First-principles data

According to PBEsol, pyrochlore Y2Mn2O7 (-1.5% uniaxial strain along [001]) has a crystallographic density Dx of 5.582 g/cc, an average nearest-neighbour interatomic distance of 1.963 Å, a distance from oxygen to the closest atom in its first coordination shell of 1.898 Å, a distance from oxygen to the furthest atom in its first coordination sphere of 2.129 Å and a strain averaged over the two transverse directions of 0.439 %. According to PBEsol, InGaSn2O6 in R3, #146 has a crystallographic density Dx of 6.803 g/cc, an average nearest-neighbour interatomic distance of 2.068 Å, a lattice parameter along the a axis of 5.510 Å, a unit cell dimension c of 14.43 Å and an average distance from the In site to its 3 nearest neighbors of 2.137 Å. At the PBE+D3(BJ) level, TaWP2Cl2 in P-6m2 shows a crystallographic density Dx of 7.951 g/cc, an average nearest-neighbour interatomic distance of 2.554 Å, a lattice parameter along the a axis of 2.998 Å, a unit cell dimension c of 13.35 Å and an average distance from the Ta site to its 6 nearest neighbors of 2.584 Å. According to PBEsol, ZrSiGe2 in P-4m2, #115 has a crystallographic density Dx of 4.504 g/cc, an average nearest-neighbour interatomic distance of 2.465 Å, a lattice parameter along the a axis of 3.909 Å, a unit cell dimension c of 6.381 Å and an average distance from the Zr site to its 4 nearest neighbors of 2.654 Å. According to LDA, Ba2ScTaO6 in Fm-3m, #225 has a crystallographic density Dx of 7.363 g/cc, an average nearest-neighbour interatomic distance of 2.172 Å, a lattice parameter along the a axis of 8.134 Å and an average distance from the Sc site to its 6 nearest neighbors of 2.083 Å. Experiment gives Ba2ScTaO6 (Fm-3m) a = 8.226 Å (powder, synchrotron X-ray diffraction). According to PBEsol, Al5Ga2N7 in R3m, #160 has a crystallographic density Dx of 4.114 g/cc, an average nearest-neighbour interatomic distance of 1.899 Å, a lattice parameter along the a axis of 3.120 Å, a unit cell dimension c of 53.49 Å and an average distance from the Al site to its 4 nearest neighbors of 1.901 Å. According to PBEsol, RuFe3Sn4 in R3, #146 has a crystallographic density Dx of 9.642 g/cc, an average nearest-neighbour interatomic distance of 2.603 Å, a lattice parameter along the a axis of 7.120 Å, a unit cell dimension c of 8.748 Å and an average distance from the Sn site to its 13 nearest neighbors of 2.896 Å. According to PBE, TiY2Ge2 in P4/mbm, #127 has a crystallographic density Dx of 5.633 g/cc, an average nearest-neighbour interatomic distance of 2.772 Å, a lattice parameter along the a axis of 7.166 Å, a unit cell dimension c of 4.258 Å and an average distance from the Ti site to its 4 nearest neighbors of 2.813 Å. At the PBE level, A15 V3Pt in Pm-3n, #223 shows a crystallographic density Dx of 10.40 g/cc, an average nearest-neighbour interatomic distance of 2.475 Å, a lattice parameter along the a axis of 4.808 Å and an average distance from the Pt site to its 12 nearest neighbors of 2.688 Å. Measurements on it find a = 4.808 Å (cubic). According to PBE, WCrSiN in Pmm2, #25 has a crystallographic density Dx of 9.714 g/cc, an average nearest-neighbour interatomic distance of 2.166 Å, a lattice parameter along the a axis of 2.754 Å, a lattice constant b of 2.907 Å, a unit cell dimension c of 5.934 Å and an average distance from the Cr site to its 2 nearest neighbors of 2.033 Å. According to PBE, SnZnO2 in R-3m, #166 has a crystallographic density Dx of 6.767 g/cc, an average nearest-neighbour interatomic distance of 2.298 Å, a lattice parameter along the a axis of 3.293 Å, a unit cell dimension c of 16.94 Å and an average distance from the Sn site to its 6 nearest neighbors of 2.536 Å. At the r2SCAN level, Pb2SnTiO6 in P4/mmm, #123 shows a crystallographic density Dx of 8.729 g/cc, an average nearest-neighbour interatomic distance of 2.137 Å, a lattice parameter along the a axis of 4.016 Å, a unit cell dimension c of 7.985 Å and an average distance from the Sn site to its 6 nearest neighbors of 2.028 Å. At the PBEsol level, hexagonal WO3 in P6/mmm, #191 shows a crystallographic density Dx of 6.420 g/cc, an average nearest-neighbour interatomic distance of 1.902 Å, a lattice parameter along the a axis of 7.392 Å, a unit cell dimension c of 3.801 Å and a shortest interatomic distance involving W of 1.901 Å. Experiment gives WO3 (P6/mmm) a = 7.298, c = 3.899 Å (powder, diffraction). Experiment gives WO3 (P21/c) a density of 7.16 g/cm³ (crystalline, approximate). At the PBE level, Lu2Ga2AlN5 in I4mm shows a crystallographic density Dx of 8.617 g/cc, an average nearest-neighbour interatomic distance of 2.039 Å, a lattice parameter along the a axis of 3.247 Å, a unit cell dimension c of 21.43 Å and an average distance from the Lu site to its 6 nearest neighbors of 2.306 Å. According to PBEsol, Bi2P2S3 in R-3m, #166 has a crystallographic density Dx of 6.512 g/cc, an average nearest-neighbour interatomic distance of 2.683 Å, a lattice parameter along the a axis of 3.418 Å, a unit cell dimension c of 43.54 Å and an average S-site bond length (first coordination sphere) of 2.445 Å. At the PBEsol level, ZrCrN2 in P4/mmm, #123 shows a crystallographic density Dx of 6.774 g/cc, an average nearest-neighbour interatomic distance of 2.176 Å, a lattice parameter along the a axis of 3.106 Å, a unit cell dimension c of 4.351 Å and an average distance from the Cr site to its 6 nearest neighbors of 2.189 Å. According to r2SCAN, Ga2AlBAs4 in Cm, #8 has a crystallographic density Dx of 4.863 g/cc, an average nearest-neighbour interatomic distance of 2.272 Å, a lattice parameter along the a axis of 12.76 Å, a lattice constant b of 3.846 Å, a unit cell dimension c of 6.729 Å and a conventional unit cell angle β of 99.56 degrees. According to PBEsol, BaSiCO in P3m1, #156 has a crystallographic density Dx of 4.315 g/cc, an average nearest-neighbour interatomic distance of 2.046 Å, a lattice parameter along the a axis of 3.682 Å, a unit cell dimension c of 6.339 Å and an average distance from the Ba site to its 4 nearest neighbors of 2.585 Å. According to PBE, dhcp Al (started as P63/mmc) has a crystallographic density Dx of 2.702 g/cc, an average nearest-neighbour interatomic distance of 2.856 Å, a lattice parameter along the a axis of 2.856 Å, a unit cell dimension c of 9.389 Å and a shortest interatomic distance involving Al of 2.856 Å. Measurements on Al (Fm-3m) find a density of 2.699 g/cm³ (298 K, hard drawn). According to PBEsol, Cu3Co2Ni3 in P-4m2, #115 has a crystallographic density Dx of 9.324 g/cc, an average nearest-neighbour interatomic distance of 2.466 Å, a lattice parameter along the a axis of 3.511 Å, a unit cell dimension c of 7.000 Å and an average distance from the Cu site to its 12 nearest neighbors of 2.484 Å. At the PBE level, Sc4GaN5 in R-3m shows a crystallographic density Dx of 4.747 g/cc, an average nearest-neighbour interatomic distance of 2.229 Å, a lattice parameter along the a axis of 3.175 Å, a unit cell dimension c of 38.41 Å and an average distance from the Ga site to its 6 nearest neighbors of 2.189 Å. According to PBEsol, In3As2Sb in I-4m2, #119 (remark: doubtful) has a crystallographic density Dx of 5.623 g/cc. At the r2SCAN level, Zr4GeO10 in Immm, #71 shows a crystallographic density Dx of 6.229 g/cc, an average nearest-neighbour interatomic distance of 2.139 Å, a lattice parameter along the a axis of 3.582 Å, a lattice constant b of 5.034 Å, a unit cell dimension c of 17.67 Å and an average distance from the Ge site to its 8 nearest neighbors of 2.106 Å. According to PBEsol, Se in Pm-3m, #221 (+1.2% biaxial strain in the (001) plane) has a crystallographic density Dx of 5.949 g/cc, an average nearest-neighbour interatomic distance of 2.774 Å, a distance from selenium to the closest atom in its first coordination shell of 2.774 Å, a distance from selenium to the furthest atom in its first coordination sphere of 2.819 Å and a strain along the (001) plane normal of -0.430 %. In the lab, unstrained Se (grey, P3121) shows a density of 4.8 g/cm³ (298 K).